Simulation summary

TmPt7Sn2 (I4/mmm) by r2SCAN -> λ × mean-squared phonon energy 41.8 meV², α²F-weighted log-average phonon energy from r2SCAN 10.0 meV
LiO8Pa3 (Pm-3m) by HSE06 -> computed bandgap 4.13 eV
Ga2GeMgN4 (I-42m) by r2SCAN with independent particles and G0W0's gap -> constringence 29.2, spread in the absorption edge across light polarizations 0.05 eV, high-frequency dielectric constant ε∞ in the independent-particle approximation 4.60, maximum theoretical power conversion efficiency (PCE) of a solar absorber layer 500 nm thick 0.2 %, optical absorption coefficient α at 589 nm 0.00 per μm
Bi3La5 (P63/mcm) by r2SCAN+rVV10 -> density ρ 8.06 g/cm3, E_hull (compound itself excluded from the hull) 12 meV per atom, cohesive energy 4.61 eV atom⁻¹
Al2B2O7Sr (R-3c) by r2SCAN -> atomic volume 13.9 Å^3/atom; vs observed: volume 13.76 Å³/atom (diffraction)
(010) IrOTi3 surface (Cmcm) by r2SCAN -> work function Φ 3.59 eV
(01-18) CuGePS surface (R3m) by r2SCAN -> specific surface energy 0.71 J/m2
magnesium tetraboride (Pnma) by strained cells' stresses (r2SCAN) -> longitudinal modulus used as AMSET input 324 GPa
Ca4GeO6 (R-3c) by G0W0 with spin-orbit coupling -> computed bandgap 6.05 eV
F16Mn7 (C2/m) by HSE06 -> integrated molar absorption coefficient of the strongest IR line at the HSE06 level 699 km/mol per formula unit, ΣI_IR/V (all modes, HSE06) 20.57 km/mol per Å³, strongest IR line intensity normalized to the sum of all IR intensities, calculated with HSE06 11 %, highest zone-centre vibrational wavenumber from HSE06, excluding the LO shift 623 cm^-1
BaCs2O6Te2 (R-3m) by r2SCAN -> magnetic moment per atom 0.00 μB/atom
S3SbSc (P21/m) by r2SCAN+rVV10 -> E_f -1.22 eV atom⁻¹